Calculated properties

Sr2ZnWO6 (strontium zinc tungstate) (P21/c, no. 14) | HSE06 | theoretical min. direct gap 4.706 eV
tetragonal lead titanate, +1.5% uniaxial deformation along [110] | GW (G0W0 from PBE) | theoretical min. direct gap 4.545 eV
h-boron nitride, -3% (0001) biaxial strain | GFN1-xTB (tight binding) | theoretical min. direct gap 3.624 eV [experiment: BN (hexagonal (h-BN), P63/mmc): smallest direct gap 6.4 eV (film, 300 K, photocurrent spectroscopy)]
Zr3S4Se2 (P3m1) | rev-vdW-DF2 | theoretical min. direct gap 0.970 eV
BaSrHf2O6 (P4/mmm) | HSE06@PBE | theoretical min. direct gap 5.707 eV
ordered Sn0.5Si0.5O2 (Cmmm, no. 65), biaxially strained by -1.5% in the (001) plane, cell otherwise fixed | GW (G0W0 from PBE) | theoretical min. direct gap 4.676 eV
LaScBiAlO6 (R3, no. 146), -3.6% uniaxial deformation along [1-100] | HSEsol | theoretical min. direct gap 3.770 eV
ordered Sb2Se1.5Te1.5 (Pmn21, no. 31) | HSE06@PBE | theoretical min. direct gap 0.741 eV
In4Ga2P3As3 (Cm) | HSE06@PBE | theoretical min. direct gap 0.925 eV
ordered CdS0.5Se0.5, free-standing 2D crystal | r2SCAN | theoretical min. direct gap 2.198 eV
CaTiO3 (P4mm), on the lattice of PbTiO3 | GW (G0W0 from PBEsol) | theoretical min. direct gap 5.036 eV [experiment: unstrained CaTiO3 (orthorhombic perovskite, Pnma): smallest direct gap 3.5 eV (Gamma-Gamma, approximate)]
ordered Sn0.25Si0.75O2 (C2/m, no. 12) | PBE | theoretical min. direct gap 3.052 eV